Simulation summary

At the MACE-MPA-0 (machine-learned potential) level, Co3NiSi8 (R-3m) (-3% biaxial strain in the (0001) plane) shows a volume of 12.6 Å³/atom.
At the DFT-PBEsol level, rock-salt LiH (-1% biaxial strain in the (001) plane) shows a volume of 7.7 Å³/atom. As measured, unstrained LiH (Fm-3m) has a volume of 8.45 Å³/atom (diffraction).